GaAlB2N4 [Amm2] was studied in optB86b-vdW, where its frequency of the lowest Γ-point optical mode (negative values denote imaginary frequencies) equals 196.1 cm^-1.
Measurements on CdS (F-43m) find a highest zone-centre phonon of 246 cm⁻¹ (film, 4.1 nm, 100 K, in situ resonant Raman). rock salt cadmium monosulfide [Fm-3m, #225] was studied in DFT-r2SCAN (remark: without LO-TO splitting), where its maximum zone-center phonon frequency (no LO-TO splitting) equals 139 cm^-1.
Within DFT-HSE06, CsInS2 [R-3m] is found to have a calculated energy gap of 3.00 eV.
ZnCd2MgS4 [R3m, #160] was studied in DFT-r2SCAN, where its atomic volume equals 23.2 Å³ per atom.
BaSrCu2 [P4/mmm] was studied in PBEsol+D3(BJ), where its density of electronic states g(E) within roughly 0.2 eV on either side of the Fermi level equals 0.827 states/eV per atom and its mean Fermi velocity ⟨vF⟩ equals 4.330 10⁵ m/s.
Zn2CaCs2Se3S [Cm, #8] was studied in DD-r2SCANH, where its calculated minimum direct energy gap equals 3.777 eV.
GaAlIn2S4 [I-42m, #121] was studied in BEEF-vdW, where its calculated energy gap equals 0.33 eV.
Within DFT-HSE06, Al2Ag2Mg [C2/m, #12] (+3.6% (001) biaxial strain) (remark: doubtful) is found to have a strain energy Es of 17.47 meV/atom.
Within optPBE-vdW, Zr2Se [P63/mmc] is found to have a calculated energy gap of 0.00 eV.
SnNiCdSe4 [I-4, #82] was studied in WC (remark: not the ground state), where its density of electronic states g(E) within roughly 0.2 eV on either side of the Fermi level equals 0.651 states/eV per atom, its electron spin polarization in an energy window around EF equals -64.09 % and its maximum site-projected spin moment equals 1.089 Bohr magnetons.
Within optB88-vdW, Ti2S2SeTe [P3m1, #156] (lattice parameters set to Zr2S2SeTe values) is found to have a frequency of the lowest Γ-point optical mode (negative values denote imaginary frequencies) of -101.9 cm^-1.
Cs2AuCl [P4/mmm] was studied in DFT-HSE06, where its enthalpy of formation equals -1.14 eV per atom.
Within PBEsol+DMFT, NbTaAs2 [Pc, #7] is found to have a largest long-lived d-shell local moment in the paramagnetic state of 0.000 Bohr magnetons, a largest instantaneous d-shell moment m_inst of 1.727 Bohr magnetons and a quasiparticle mass enhancement factor m*/mb of 1.047.
linzhiite (iron disilicide) (uniaxial strain ∥ [001]: +1%) was studied in rVV10, where its density of electronic states g(E) within roughly 0.2 eV on either side of the Fermi level equals 0.439 states/eV per atom, its mean Fermi velocity ⟨vF⟩ equals 2.386 10⁵ m/s, its strain energy Es equals 1.500 meV/atom and its uniaxial stress (tension positive) equals 3.766 GPa.
Within DFT-PBEsol, InAlAsSb [Pmm2] (+1.2% uniaxial strain along [010]) is found to have an atomic volume of 28.5 Å³ per atom.
CuBiO2 [P6_3/mmc, #194] was studied in DFT (LDA), where its atomic volume equals 16.6 Å³ per atom.